According to DFT-PBE, LaNiZnSi (Cmmm) has an atomic volume of 19 Å³ per atom.
According to PBE+D3(BJ), Sn<sub>3</sub>SSe<sub>5</sub> (R3) has a CBM effective mass of 0.27 m_e.
At the DFT-r2SCAN level, an ultrathin sheet of ordered GaTe<sub>0.5</sub>Se<sub>0.5</sub> (P3m1) (N = 2 layers) (remark: doubtful) shows an E<sub>vac</sub> − E<sub>VBM</sub> of 5.7 eV.
According to DFT-PBEsol, the (100) intermetallic MgPb surface (C2/m) (21.9 Å slab) (remark: doubtful) has an average DOS within approximately ±0.2 eV of the Fermi level of 0.375 states/eV per atom.
According to DFT (LDA), the cesium manganese antimonide CsMnSb (P4/nmm) has a largest atomic spin magnetic moment of 3.600 μB. When it is measured, the ordered moment is 4.31 μB (powder, for Mn, 10 K, neutron diffraction).
At the SevenNet-l3i5 (machine-learned potential) level, substitutional F on the O site (F<sub>O</sub>) (next to 2 Ir and 1 Ti) in titanium iridium niobium oxide TiIr<sub>2</sub>NbO<sub>8</sub> (Cmmm) (substitution level 1/16) shows a substitution energy E<sub>sub</sub> of -0.6 eV.
According to revTPSS, hP12-tungsten diboride (P6<sub>3</sub>/mmc) has an average DOS within approximately ±0.4 eV of the Fermi level of 0.276 states/eV per atom.
At the DFT-PBE level, intermetallic Ru<sub>3</sub>Rh<sub>2</sub>Al<sub>5</sub> (C2/m) (remark: doubtful: it includes the strain energy of another functional's geometry) shows an enthalpy of formation of -0.8 eV/atom.
At the optB88-vdW level, ordered In<sub>0.75</sub>Ga<sub>0.25</sub>As<sub>0.5</sub>Sb<sub>0.5</sub> (Pm) (remark: doubtful: it includes the strain energy of another functional's geometry) shows an enthalpy of formation of 0.0 eV/atom.
According to vdW-DF, substitutional Al on the Zn site (Al<sub>Zn</sub>) in ordered Mg<sub>0.6</sub>Zn<sub>0.4</sub>O (R-3m) (substitution level 1/14) (remark: doubtful: it includes the strain energy of another functional's geometry) has a substitution energy E<sub>sub</sub> of -1.8 eV.
At the DFT-PBEsol level, the titanium cobalt indium nitride Ti<sub>5</sub>CoIn<sub>2</sub>N<sub>2</sub> (I4/mmm) (remark: not the ground state) shows a density of 6.726 g/cc, a mean nearest-neighbour distance of 2.189 Å, an a-axis length of 5.858 Å, a unit-cell edge length c of 7.998 Å, an average distance from Ti to its 2 nearest neighbors of 2.073 Å and an average distance from Co to its 2 nearest neighbors of 1.923 Å.
At the r²SCAN+D3(BJ) level, substitutional P on the S site (P<sub>S</sub>) in PdPtSTe (R3m) (substitution level 1/7) shows an a-axis length of 3.802 Å, a unit-cell edge length c of 19.06 Å, a mean distance between the dopant and its 3 nearest neighbours of 2.320 Å and a per-atom volume change ΔV/V<sub>0</sub> of 0.525 %.